Simulation summary

tetragonal NaLuO₂ (sodium lutetium oxide) (space group I4₁/amd); r²SCAN; volume: 13 Å³/atom
trigonal ZrNiCuAs₂ (zirconium nickel copper arsenide) (space group P3m1); GGA-PBE; density: 7.15 g/cm³; energy above competing phases: 54 meV/atom; cohesive energy: 4.63 eV/atom; states at Fermi level: 0.53 per eV per atom
Be-doped Ga₂₀In₁₆N₃₆ layer with a thickness of 5 nm; VASP (PBE+U); level above the valence edge: 0.8178 eV; barrier to electron capture: 0.112 eV; log10 of the SRH lifetime: -9.23 s
SrPbSe2 (space group R-3m), interstitial H; r2SCAN+rVV10, against HSE06's band edges; defect's donor level, below the conduction-band bottom: 0.98 eV; defect's acceptor level, above the valence-band top: 1.12 eV; defect's deepest level, from the nearer band edge: 0.98 eV
CCH|Ge1Si2|H at +1.5% strain with 11×10¹² electrons per cm²; Quantum ESPRESSO (PBE, charged gate); Stark shift of the gap: 101 meV
trigonal LuZr₂Mo₆ intermetallic (space group P3̄m1); GGA-PBE; density: 9.25 g/cm³; energy above competing phases: 15 meV/atom; cohesive energy: 6.12 eV/atom; states at Fermi level: 0.71 per eV per atom
SiC: 4H-SiC with 3 C removed, structure a740ee; r²SCAN; energy from the start: -0.70 eV
orthorhombic KGaH₂ (potassium gallium hydride) (space group Pnma), hydrogen vacancy; r2SCAN, against HSE06's band edges; defect's donor level, below the conduction-band bottom: 2.24 eV; defect's acceptor level, above the valence-band top: 1.18 eV; defect's deepest level, from the nearer band edge: 1.12 eV
trigonal LaYRu₃Ir intermetallic (space group P3̄m1), (101̄0)-oriented surface; GGA-PBE; work function: 2.9 eV
rhombohedral As2 Ba1 O11 Ta2 (space group R3̄m), neutral oxygen vacancy, O-rich; r²SCAN; formation energy: 1.9 eV
beta-PdBi₂, compare: structure; LDA; volume in LDA: 23.50 Å³ per atom; formation energy in LDA: -0.222 eV per atom; vs experiment: volume 24.46 Å³/atom (diffraction)
hexagonal TiVN₂ (titanium vanadium nitride) (space group P6₃/mmc), (101̄2)-oriented surface; r²SCAN; work function: 4.2 eV
cubic NiPdAl₂ intermetallic (space group Fm3̄m); GGA-PBE; volume: 13 Å³/atom
ThPt2 (space group Fd-3m); r²SCAN; net magnetic moment: 0.0 μB/atom
PbTh3Si4O16 (space group P-4m2); r2SCAN+rVV10; formation energy: -3.2 eV/atom
Cs2InAlO4 (space group I-4), neutral In vacancy, In-rich; r²SCAN; formation energy: 8.0 eV
tetragonal ThCoSi (thorium cobalt silicide) (space group I4₁md); r2SCAN+rVV10; largest atomic moment: 0.75 μB; magnetisation: 0.15 T; size of the spin polarisation at Fermi level: 2 %; lead of parallel spins over the best other order: 11 meV per magnetic atom
tetragonal SrCo₂Ge₂ (strontium cobalt germanide) (space group I4/mmm), (001)-oriented surface, spin-paired calculation; GGA-PBE; work function: 1.7 eV
orthorhombic Si1 Te6 Zn4 (space group C222); an optimally tuned hybrid with spin-orbit coupling; calculated band gap: 1.9 eV
Si with 30% Ge, doped with 10^20 cm⁻³ Ga, grown at 900 °C with 10^0 bar of hydrogen, annealed at 725 °C; VASP (PBEsol with hybrid band edges); log10 of the holes per cm³: 20.00; acceptor level: 0.0326 eV
NiPtGe (space group P4/nmm), (111) surface, no spin; r²SCAN; work function: 5.0 eV
gamma-Nb₄N₃, (100)-oriented surface; r²SCAN; surface energy: 1.8 J/m2
EuOs2P2 (space group I4/mmm), face: (0 0 1); r2SCAN, with faces that a learned potential relaxed and DFT didn't; formation energy of a 5 nm particle, from slabs that a learned potential relaxed and DFT didn't: -0.564 eV per atom
tetragonal NaTlBeF₄ (sodium thallium beryllium fluoride) (space group I4̄); r²SCAN; formation energy: -2.9 eV/atom
TiAu5Cd (space group Cm); r²SCAN; density: 15.39 g/cm³; energy above competing phases: 33 meV/atom; cohesive energy: 3.53 eV/atom; states at Fermi level: 0.34 per eV per atom
strained Ga₃InAs₄ with ε = +1.7%; VASP (HSE06, coarse mesh); log10 of the direct electron Auger coefficient Cn: -29.94 cm⁶/s; log10 of the direct hole Auger coefficient Cp: -27.86 cm⁶/s; height of the lowest X or L valley: 0.590 eV
hexagonal B1 N3 Zn3 (space group P6₃/mmc); r2SCAN+rVV10; volume: 12 Å³/atom
orthorhombic KLa₂Th₂Ni₄ intermetallic (space group Immm); r2SCAN+rVV10; volume: 26 Å³/atom
ZrIr4PtAl2 (space group P4/mmm); r²SCAN; net magnetic moment: 0.0 μB/atom
monoclinic Na₂ZrO₃ (sodium zirconium oxide) (space group C2/m); r²SCAN; volume: 12 Å³/atom
tetragonal SmPtSi₃ (samarium platinum silicide) (space group I4mm); r²SCAN; volume: 18 Å³/atom
Σ5(210) Ta boundary containing Ni solute; our DFT code (PBE); segregation energy: -1.01 eV per solute; embrittling potency: -0.182 eV per solute; segregation energy of the least bound solute: -1.01 eV; boundary expansion: 0.657 Å